Q: What does r2SCAN give for Zn2SnSiSb4 (space group I-4)?
A: The average volume per atom is 29.5 Å^3/atom.

Task: estimate the r2SCAN result for TiCa4N4 (space group P-1).
Answer: average volume per atom 15.7 Å^3/atom
Experimentally, it has a volume of 15.77 Å³/atom (diffraction).

Q: What does r2SCAN+rVV10 give for Zn(C2H5N5)(CO3) (space group Pna21)?
A: The average volume per atom is 11.8 Å^3/atom.

Task: estimate the r2SCAN+rVV10 result for Cs2CdSnSe4 (space group I-42m).
Answer: average volume per atom 32.8 Å^3/atom